At the r²SCAN level, WSnS4 in Imma, orthorhombic shows a lattice constant a of 6.772 Å, a lattice constant b of 7.609 Å, a lattice constant c of 10.66 Å, a density of 5.208 g/cm³, a mean distance to the nearest neighbour of 2.436 Å and a shortest distance from Sn to its first shell of neighbours of 2.621 Å.

In the lab, CdTe (F-43m) shows a volume of 34.01 Å³/atom (diffraction). According to PBE, NaCl-type CdTe has a volume of 28 Å³/atom.

According to PBE, Zn2SnO4 in Pbam, orthorhombic (-0.5% biaxial strain in the (001) plane) has a volume of 12 Å³/atom.

At the PBE level, Sn3Ge3N8 in C2, monoclinic (+1% uniaxial strain along [100], other dimensions held) shows an electron effective mass of 0.10 m_e.

At the PBE level, AlInGa2O6 in P-3m1, trigonal shows a calculated band gap of 2.0 eV.

According to LAK, Ge2ZrSnO6 in Amm2, orthorhombic has a calculated band gap of 2.0 eV.

According to rVV10, ZrSeTe in P6_3mc, hexagonal has a bulk modulus of 34 GPa.

At the PET-OMat-S (machine-learned potential) level, ZrTi3Si3Ge in Pm (+1.6% biaxial strain in the (001) plane, other dimensions held) shows an energy relative to the unstrained cell of 8.124 meV/atom and a mean in-plane stress, positive in tension of 4.901 GPa.

At the HSE06@PBE level, Cs6O2BrI in P4/mmm, tetragonal shows a calculated band gap of 1.6 eV.

At the SCAN level, LiOs2AgO6 in R32, rhombohedral (remark: doubtful: it includes the strain energy of another functional's geometry) shows a formation energy of -1.0 eV/atom.

According to PET-MAD-S 1.6 (machine-learned potential), Mg2ZnO3 in Immm (-2% biaxial strain in the (010) plane) has a volume of 9 Å³/atom.

At the GFN1-xTB (tight binding) level, WS2 in P6_3/mmc, hexagonal (-1.5% biaxial strain in the (0001) plane) shows an energy relative to the unstrained cell of 5.932 meV/atom and a mean in-plane stress, positive in tension of -3.808 GPa.

According to PET-MAD-S 1.6+D3(BJ) (machine-learned potential), BiSbTe3 in R3m, rhombohedral (+1.5% uniaxial strain along [11-20]) has an energy relative to the unstrained cell of 0.922 meV/atom and a uniaxial stress, positive in tension of 0.575 GPa.

In the lab, unstrained Ce2BiO2 (I4/mmm) shows a volume of 22.35 Å³/atom (diffraction). At the PBEsol level, Ce2BiO2 in I4/mmm (-3% biaxial strain in the (100) plane) shows a volume of 19 Å³/atom.

At the PBEsol level, Ru3Pb2Se2 in R-3m, rhombohedral shows a magnetic moment of 0.2 μB/atom.

At the PET-MAD-S 1.6 (machine-learned potential) level, Ti4CN3 in Pm-3m, cubic (at 10 GPa) shows a lowest optical phonon at the zone centre (negative if imaginary) of 223.1 cm⁻¹.